Computed values

Within PBE, PbSiGe2(11-20) surface (No. 156) (4.2 Å thick layer) is found to have a valence band maximum below the vacuum level of 4.71 eV.
Within PBEsol, neutral V(As) in ZB GaAs (32 atoms per supercell) (remark: doubtful) is found to have a net spin magnetic moment per cell of 0.316 Bohr magnetons and a largest local magnetic moment (spin contribution) of 0.022 Bohr magnetons.
Within PET-OMat-S (machine-learned potential), MnFe2 (No. 65) is found to have a softest optical mode frequency at q = 0 (negative if unstable) of 63.79 cm⁻¹.
Within MACE-MPA-0 (machine-learned potential), neutral In(Ge) in ZnIn2GeO6 (No. 148) (40-atom cell, chemical potentials of the pure elements) is found to have a ΔEf of 1.76 eV.
MgSn5O6 (Pmm2) was studied in HSE06@PBE, where its calculated minimum direct band gap equals 2.175 eV.
In6P3BiSb2 (No. 8) was studied in MACE-MPA-0 (machine-learned potential), where its V/N equals 31.8 Å3/atom.
Within PET-OMat-S (machine-learned potential), fluorite CdF2 (No. 225) is found to have a V/N of 13.8 Å3/atom. Experimentally, it has a volume of 13.03 Å³/atom (diffraction).
HfPdSi(010) surface (No. 62) (5.8 Å thick layer) was studied in PBE, where its workfunction equals 4.39 eV.
Within RPBE, an isolated sheet of ZrSnS4 is found to have a valence band maximum below the vacuum level of 6.40 eV.
Within PBE, B2 RuAl(110) surface (No. 221) (10.6 Å thick layer) is found to have a workfunction of 4.73 eV.
Within PET-OMat-S (machine-learned potential), the (110) surface of bcc Fe (Im-3m) (8.0 Å film) is found to have a surface formation energy of 2.58 J m⁻². Measurements on Fe (Im-3m) find a mean surface energy of 1.95 J/m² (in ultra high vacuum or helium).
Within r2SCAN, Cl substituting for S in a sheet of TaS2 (1 in 24) is found to have a lattice parameter along the a axis of 3.404 angstrom, a distance between the outermost atomic planes of 3.293 angstrom, an average bond length at the dopant site (3 nearest neighbors) of 2.734 angstrom and a relative variation of the area per atom of 1.095 %.
Neutral Cd(Te) (site 2 of 3) in CdZnSeTe (No. 8) (24-atom cell, chemical potentials of the pure elements) was studied in PBEsol, where its ΔEf equals 2.62 eV.
Within PBE, ordered Hf0.25Zr0.75O2(001) surface (No. 71) (6.9 Å thick layer) is found to have a valence band maximum below the vacuum level of 7.36 eV.
Within r2SCAN, ordered Sn0.5Si0.5O2(010) surface (No. 65) (6.4 Å thick layer) is found to have a valence band maximum below the vacuum level of 7.84 eV.
A (001)-oriented film of CuAl5 (approx. thickness: 13 Å, orientation: {111} (parent cubic basis), substitution: Mg for outermost Al) was studied in LDA, where its workfunction equals 3.66 eV.